Simulation summary

SnK$_4$Te$_4$ (P$\bar{4}$3m) by DFT (PBEsol) (remark: doubtful) => mean high-frequency relative permittivity 5.073, directionally averaged long-wavelength refractive index 2.252
potassium strontium vanadate (Pnma), +3% (100) biaxial strain by DFT (PBE) (remark: doubtful) => orientationally averaged effective hole mass (harmonic average) 2.748 m₀
LaCoInGa (Cmmm) by MACE-MPA-0 (machine-learned potential) => isotropic shear modulus μ (Hill approximation) 32.09 GPa, Young's modulus (Voigt–Reuss–Hill average) 82.73 GPa
quartz (silica) (P3$_2$21), -2% (0001) biaxial strain by PET-OMAD-S+D3(BJ) (machine-learned potential) => E$_{strain}$ 2.623 meV per atom, mean in-plane stress σ$_∥$ (positive = tensile) -1.781 GPa
dichromium nitride (P$\bar{3}$1m), lattice parameters set to Ta$_2$N values by DFT (PBE) => electronic density of states near the Fermi level (within about 0.2 eV) 1.395 states/eV per atom, spin polarization P close to the Fermi level 27.64 %, highest spin magnetic moment among all atomic sites 0.754 μ_B
Sn$_2$NiCuAg$_4$ (Pmm2) by DFT (PBE) => electronic density of states near the Fermi level (within about 0.2 eV) 0.353 states/eV per atom
FeLi$_2$O$_3$ (C2/m), +2% (001) biaxial strain by PET-OMat-S (machine-learned potential) => atomic volume 9.2 Å³/atom
InTl$_2$I$_3$ (Cmmm), at 3 gigapascals by DFT (PBEsol) => theoretical E$_g$ 0.28 eV
VZr$_2$HfS$_8$ (P$\bar{4}$m2) by DFT (PBE) => atomic volume 19.8 Å³/atom
AgAu$_2$Co (C2/m), +1.6% strain along [100], no Poisson relaxation by DFT (PBEsol) => electronic density of states near the Fermi level (within about 0.2 eV) 1.030 states/eV per atom, average v$_F$ 2.770 10⁵ m/s, spin polarization P close to the Fermi level -70.42 %, highest spin magnetic moment among all atomic sites 1.770 μ_B, E$_{strain}$ 2.611 meV per atom, uniaxial stress (tension positive) 3.369 GPa
Co$_2$Y$_3$Si$_3$ (Cmcm) by DFT (PBE) => atomic volume 18.2 Å³/atom
Sn$_2$GeMgO$_4$, 2D sheet, uniaxial ε = +0.8% along the shortest lattice translation by r2SCAN+rVV10 => electron effective mass 1.49 m₀
MoSSe (P6$_3$mc), ε_[1$\bar{1}$00] = +0.8%, uniaxial by PBE+D3(BJ) => unit cell dimension a 3.230 angstrom, cell parameter along the c axis 12.36 angstrom, mass per unit volume 6.190 g/cm3, mean nearest-neighbor separation 2.444 angstrom, minimum distance from Mo to its nearest neighbors 2.403 angstrom, longest Mo bond length in the first coordination shell 2.531 angstrom
Si$_2$GeO$_6$ (C222), -1% (100) biaxial strain by DFT (PBEsol) => E$_{strain}$ 1.581 meV per atom, mean in-plane stress σ$_∥$ (positive = tensile) -1.652 GPa
ordered TiSi$_{0.5}$Ge$_{0.5}$ (Pmmm), at 15 gigapascals by DFT (PBE) => unit cell dimension a 3.574 angstrom, lattice parameter b 3.731 angstrom, cell parameter along the c axis 4.181 angstrom, mass per unit volume 5.851 g/cm3, mean nearest-neighbor separation 2.583 angstrom, minimum distance from Si to its nearest neighbors 2.583 angstrom
PbGeCTe, 2D sheet, biaxial strain ε$_∥$ = -2% by DFT (PBE) => mean nearest-neighbor separation 2.271 angstrom, height difference Δz between the highest and lowest atoms 5.716 angstrom, minimum distance from Pb to its nearest neighbors 2.428 angstrom, longest Pb bond length in the first coordination shell 2.428 angstrom
rutile TiO2 (P42/mnm) by r2SCAN meta-GGA (remark: doubtful: it includes the strain energy of another functional's geometry) => total energy with respect to the Pnma structure -63.26 meV per atom
MnI2, sheet by HSE06 hybrid DFT => theoretical E$_g$ 3.36 eV
VTi$_4$N$_5$ (R$\bar{3}$m), +2.25% (11$\bar{2}$0) biaxial strain by DFT (PBEsol) => electronic density of states near the Fermi level (within about 0.2 eV) 0.477 states/eV per atom, E$_{strain}$ 17.15 meV per atom, mean in-plane stress σ$_∥$ (positive = tensile) 13.09 GPa
AlIn$_2$P$_2$Sb (Imm2), ε_[001] = +2%, uniaxial by SCAN => E$_{strain}$ 1.822 meV per atom, uniaxial stress (tension positive) 1.241 GPa
MnIr (P4/mmm), ε_[110] = +3%, uniaxial by MACE-MPA-0 (machine-learned potential) (remark: doubtful: it relaxed to a cell whose proportions differ from the given one's by over 8%) => E$_{strain}$ 5.717 meV per atom, uniaxial stress (tension positive) 3.721 GPa
Sc3PbC (Pm-3m) by DFT (PBEsol) => electronic density of states near the Fermi level (within about 0.2 eV) 0.500 states/eV per atom, isotropic shear modulus μ (Hill approximation) 83.88 GPa, Young's modulus (Voigt–Reuss–Hill average) 199.0 GPa, elastic constant C$_{11}$ 232.4 GPa, elastic constant C$_{12}$ 42.36 GPa, elastic constant C$_{44}$ 77.17 GPa
2H-copper gallium oxide by r2SCANh => theoretical lowest direct band-gap energy E$_{dir}$ 3.012 eV [experiment: CuGaO2 (Pna21): band gap 1.47 eV (powder, diffuse reflectance absorption edge)]
GeHf$_5$N$_8$ (Pm) by DFT (PBEsol) => atomic volume 15.0 Å³/atom
CsRbZrF6 (P-3m1), +1.5% uniaxial strain along [1-100] by r2SCAN meta-GGA => average transverse strain -0.482 %
cubic lead zirconate (Pm$\bar{3}$m) by DFT (PBEsol) => lowest q = 0 optical phonon frequency ν$_{opt}$ (minus sign if imaginary) -133.4 cm-1
GaY$_5$N$_6$ (P$\bar{6}$m2) by revPBE => theoretical E$_g$ 1.09 eV
germanium difluoride (Pnma) by HSE06 hybrid DFT => theoretical E$_g$ 5.33 eV
Sr3MgNb2O9 (P-3m1), on the lattice of Ba3MgNb2O9 by SevenNet-l3i5 (machine-learned potential) => lowest q = 0 optical phonon frequency ν$_{opt}$ (minus sign if imaginary) -61.24 cm-1
ordered InP$_{0.25}$As$_{0.5}$Sb$_{0.25}$ (Cm) by r2SCAN meta-GGA => atomic volume 29.4 Å³/atom
Sc2InAlN4 (Pmmm) by PET-OMat-S (machine-learned potential) => atomic volume 11.2 Å³/atom
VTi$_3$C$_2$N$_2$ (R3m), -4.5% (0001) biaxial strain by r2SCAN meta-GGA => theoretical E$_g$ 0.00 eV